{"compound": "Sr2GaSiAs", "space_group": "P21/m, No. 11", "method": "HSEsol", "calculated lowest direct bandgap [eV]": 0.862}
{"compound": "Cd2HgS3", "space_group": "Cc, No. 9", "method": "r²SCAN0", "calculated lowest direct bandgap [eV]": 2.461}
{"compound": "BiSbTe2Se2", "space_group": "Cm, No. 8", "method": "SCAN0", "calculated lowest direct bandgap [eV]": 1.675}
{"compound": "InAlO3", "space_group": "R3c", "system": "-1.5% biaxial strain in the (0001) plane, other dimensions held", "method": "DD-r²SCANH", "calculated lowest direct bandgap [eV]": 5.594}
{"compound": "Sr2ZrSnO6", "space_group": "Pmm2", "method": "GW (G0W0 from PBEsol)", "calculated lowest direct bandgap [eV]": 5.536}
{"compound": "Sc5CuSe6S2", "space_group": "R3m, No. 160", "method": "B3PW91", "calculated lowest direct bandgap [eV]": 2.277}
{"compound": "Ag2O", "space_group": "Fd-3m", "method": "r2SCAN meta-GGA", "calculated lowest direct bandgap [eV]": 1.123, "observed": "Ag2O (Pn-3m): band gap = 1.46 eV (p-type)"}
{"compound": "open-framework elemental silicon (Si24)", "system": "+2.25% shear strain between [010] and [100]", "method": "B3PW91", "calculated lowest direct bandgap [eV]": 1.583, "observed": "unstrained Si (Cmcm): smallest direct gap = 1.39 eV (powder, optical absorption edge)"}
{"compound": "C4H6N4O3Se2", "space_group": "P-1, No. 2", "method": "HSE06+D3(BJ)", "calculated lowest direct bandgap [eV]": 4.231}
{"compound": "Na2LiWO3Cl3", "space_group": "R3", "method": "HLE16", "calculated lowest direct bandgap [eV]": 3.288}
{"compound": "carbon dioxide phase III", "method": "DFT-LDA", "calculated lowest direct bandgap [eV]": 6.752}
{"compound": "SnS2", "space_group": "R-3m", "system": "-1.2% uniaxial strain along [1-100]", "method": "HLE17", "calculated lowest direct bandgap [eV]": 1.883, "observed": "unstrained SnS2 (P-3m1): smallest direct gap = 2.88 eV (optical measurement)"}
{"compound": "InAlAs2", "space_group": "P3m1", "method": "GW (G0W0 from HSE06)", "calculated lowest direct bandgap [eV]": 1.671}
{"compound": "mercury diiodide", "space_group": "R-3m, No. 166", "method": "GW (G0W0 from r²SCAN)", "calculated lowest direct bandgap [eV]": 2.121, "observed": "HgI2 (P42/nmc): band gap = 2.13 eV"}
{"compound": "AlGeS3", "space_group": "P-31m, No. 162", "system": "on the lattice of InGeS3", "method": "rev-vdW-DF2", "calculated lowest direct bandgap [eV]": 1.582}
{"compound": "Na2PbI4", "space_group": "Imma", "method": "HSE06 hybrid DFT", "calculated lowest direct bandgap [eV]": 2.040, "harmonic mean of the directional hole effective masses [m₀]": 0.183}